Computed values

Within DFT-PBEsol, Li4Ti2SiGeO10 in #115 (ε_biax = +3.6% in the (001) plane) is found to have a mean atomic volume of 10.5 Å3/atom.
Au2Ag in #194 was studied in DFT-PBEsol, where its mean atomic volume equals 17.1 Å3/atom.
HfZr2SiO8 in Pmm2 was studied in SevenNet-0+D3(BJ) (machine-learned potential), where its mean atomic volume equals 10.7 Å3/atom.
In experiments on unstrained Sb2Se2Te (R3m), the volume is 28.79 Å³/atom (diffraction). Sb2Se2Te in #166 (ε_biax = +2% in the (0001) plane) was studied in PBE+D4, where its mean atomic volume equals 28.6 Å3/atom.
WMoSi2C4 in #156 (P3m1 ordered phase, 10% dissimilar pairs) was studied in DFT-PBEsol, where its mean atomic volume equals 11.4 Å3/atom.
TaVS5 in #107 was studied in PET-MAD-S 1.6 (machine-learned potential), where its mean atomic volume equals 31.6 Å3/atom.
IrNi2Cu2Al5 in #8 (ε_biax = +2% in the (001) plane) was studied in DFT-PBE, where its mean atomic volume equals 14.3 Å3/atom.
tritungsten carbide in #62 (ε_biax = -0.8% in the (010) plane) was studied in DFT (LDA), where its mean atomic volume equals 12.6 Å3/atom.